Simulation summary

Crystal, Space group, System, Theory, Remark, Result, measured
ordered AlP0.5As0.5, R3m, -, PET-OMat-S (machine-learned potential), -, G_VRH 42.78 GPa; isotropic Young's modulus in the Voigt–Reuss–Hill (VRH) scheme 107.5 GPa; relative total energy (Cm phase taken as zero) 2.21 meV per atom; ν (Hill average) 0.257; HV (empirical estimate) 6.460 GPa; longitudinal sound speed in the polycrystalline material 6.609 km s⁻¹, -
C2NbY, R-3m, -, MACE-MPA-0 (machine-learned potential), without LO-TO splitting, maximum zone-center phonon frequency (no LO-TO splitting) 552 1/cm, -
Sb2TaNbS8, -, "sheet, +1% biaxial strain in its plane", DFT-PBE, without LO-TO splitting, maximum zone-center phonon frequency (no LO-TO splitting) 335 1/cm, -
LaAsTe3, P21/m, +1.5% uniaxial strain along [100], DFT-PBE, -, V/N 31.5 Å³ per atom, -
half-Heusler FeSbTa, F-43m, +1% biaxial strain in the (001) plane, GW (G₀W₀@PBE), -, computed minimum direct band gap 1.008 eV, -
O5Ta2, I4/mmm, -, HSE06@PBE, -, computed minimum direct band gap 3.455 eV, "O5Ta2 (Amm2): band gap = 4.0 eV (powder, diffuse reflectance)"
CaCl6Sr2, I4/mmm, -, DFT-PBE, -, lowest q = 0 optical phonon frequency ν_opt (minus sign if imaginary) -58.87 1/cm, -
LaIn2N3, P-3m1, -, DFT-PBEsol, -, V/N 14.2 Å³ per atom, -
rutile-type O2Zr, P42/mnm, -, TPSS, doubtful: it includes the strain energy of another functional's geometry, energy relative to the fluorite phase 20.83 meV per atom, -
rhombohedral BaO3Ti, -, -, rigid-ion Morse (force field), doubtful, V/N 12.8 Å³ per atom, volume = 12.84 Å³/atom (diffraction)
C2NbSi, R3m, -, PET-OMAD-S (machine-learned potential), -, V/N 12.2 Å³ per atom, -
PbSiGe2, P-4m2, -, DFT-PBE, -, lowest q = 0 optical phonon frequency ν_opt (minus sign if imaginary) 53.51 1/cm, -
wurtzite BP, -, -, PET-OMat-S+D3(BJ) (machine-learned potential), -, lowest q = 0 optical phonon frequency ν_opt (minus sign if imaginary) 209.7 1/cm, -
BInSb2, R3m, at 3 GPa, DFT-PBE, -, D(E) averaged from about 0.2 eV below to about 0.2 eV above EF 0.195 states/eV per atom; Fermi-surface average of vF 4.405 10⁵ m/s, -
Li2Se7SrTa2, I4/mmm, -, DFT-PBE, -, D(E) averaged from about 0.4 eV below to about 0.4 eV above EF 0.242 states/eV per atom, -
ordered As2Se0.5S0.5, Pc, -, DFT (LDA), doubtful: it includes the strain energy of another functional's geometry, ΔHf 0.06 eV per atom, -